Crystal; Space group; System; Theory; Result; expt.
tetragonal TiNiSi2; No. 123; under uniaxial strain of +3% in the [001] direction, other dimensions fixed; TPSS; mean density of states in a window of roughly ±0.2 eV centred on E_F 0.493 states/eV per atom; -
hexagonal platinum monosilicide; No. 186; -; PW91; atomic volume 19.8 A^3/atom; PtSi (Pnma): volume = 14.95 Å³/atom (diffraction)
tetragonal AgCoAl; No. 107; ε_biax = +1.5% in the (001) plane; GGA-PBE; mean density of states in a window of roughly ±0.2 eV centred on E_F 0.477 states/eV per atom; -
trigonal ordered Mg0.25Cd0.25Zn0.5O; No. 156; uniaxially strained by +2.25% along [11-20]; GGA-PBE; calculated minimum direct band gap 0.460 eV; -
hexagonal Ni3GeS4O; No. 187; -; LAK; mean density of states in a window of roughly ±0.2 eV centred on E_F 0.565 states/eV per atom; -
rhombohedral ordered Hf0.5Zr0.5O2; No. 166; under 6 GPa; GGA-PBEsol; atomic volume 10.5 A^3/atom; -
Al3PAs2; P3m1; +1.5% biaxial strain in the (11-20) plane, other dimensions held; GFN1-xTB (tight binding); "strain-induced change in total energy 4.705 meV per atom; mean in-plane normal stress in the tension-positive convention 2.239 GPa"; -
hexagonal SbNbAs2Cl2; No. 187; -; optB88-vdW; mean density of states in a window of roughly ±0.2 eV centred on E_F 0.557 states/eV per atom; -